HfPtS2Se2 (P2/m) / DFT (LDA) / hole mass (harmonic mean over directions) 0.484 m_e
TiGeO4 (P-42_1m) / DFT (r2SCAN) / hole mass (harmonic mean over directions) 1.636 m_e
TiTaMo2 (P4/mmm) / DFT (PBE) / density of states within about 0.2 eV of the Fermi level 1.274 states/eV per atom / mean Fermi velocity 4.370 10⁵ m/s / shear modulus (Hill average) 34.67 GPa / Young's modulus (Hill average) 98.22 GPa / elastic constant C11 274.8 GPa / elastic constant C12 157.7 GPa
LiSb (P4/mmm) / WC / density of states within about 0.2 eV of the Fermi level 0.295 states/eV per atom / mean Fermi velocity 13.12 10⁵ m/s
MoNiSi4 (R-3m), under 2 GPa pressure / PET-OMat-S (machine-learned potential) / volume 14.4 Å³ per atom
BiScAl2O6 (I-42m) / DFT (PBE) / volume 10.4 Å³ per atom
cinnabar-phase CdTe, (0001) biaxial strain, ε = +0.75% / PBE+D3(BJ) / volume 30.6 Å³ per atom; vs lab value: unstrained CdTe (F-43m): volume 34.01 Å³/atom (diffraction)
spinel CdAl2O4, uniaxial [001] strain of +1.6%, laterally clamped / DFT (PBEsol) / static dielectric constant 9.8